Computed values

Sr3Cr2O8 (R-3m) by r2SCAN => mean atomic volume 13.8 A^3/atom; vs measured: volume 13.89 Å³/atom (diffraction)
Mn2RhCl6 (Pnnm) by a study of an altermagnet's splitting in HSE06 (with r²SCAN+rVV10's k-mesh correction) => HSE06 mean altermagnetic band splitting 0.097 eV
Pt3Sn (I4/mmm) by PBE => shear modulus G 30 GPa, Young's modulus 85 GPa
Mg3Pd (Fm-3m) by PBE => E_f -0.36 eV atom⁻¹
Pt2Al3 (P-3m1) by PBE => net spin moment 0.00 μB per atom
MgTi2VPd2 (P4/mmm) by r2SCAN => net spin moment 0.00 μB per atom
Gd2Pd (Pnma) by r2SCAN => calculated density 8.93 g/cm³, decomposition energy ΔE_d (compound minus competing phases) 29 meV/atom, cohesive energy of the solid 4.61 eV atom⁻¹, DOS at E_F 0.64 per eV per atom
Li2SO4·H2O (P2_1) by r²SCAN+rVV10 => mean atomic volume 9.9 A^3/atom; vs measured: volume 10.33 Å³/atom (diffraction)
Ca3ScAs3 (R3c) by r2SCAN => E_f -1.44 eV atom⁻¹
Ca3Fe2O5Cl2 (I4/mmm) by r²SCAN+U => largest site-resolved magnetic moment 3.77 μB, saturation magnetic polarisation J_s 0.00 T, energetic preference for ferromagnetism over the lowest-lying alternative ordering -323 meV per magnetic atom
Cs2NiP2 (Cmcm) by r2SCAN => mean atomic volume 30.1 A^3/atom
KPt2Se3 (R-3m) by r2SCAN => shear modulus G 16 GPa, Young's modulus 40 GPa
NaLu2NbO6 (R3) by HSE06 => E_f -3.11 eV atom⁻¹
NaLuHg2F6 (Cmcm) by r2SCAN => net spin moment 0.00 μB per atom
LiOH·H2O (Cm) by r²SCAN+D4 => E_f -1.31 eV atom⁻¹; vs measured: LiOH(H2O) (C2/m): formation enthalpy -188.77 kcal/mol, or -1.3643 eV/atom (single crystal, 298 K)
Nb2CCl2 (R-3m) by r²SCAN+D3 => net spin moment 0.00 μB per atom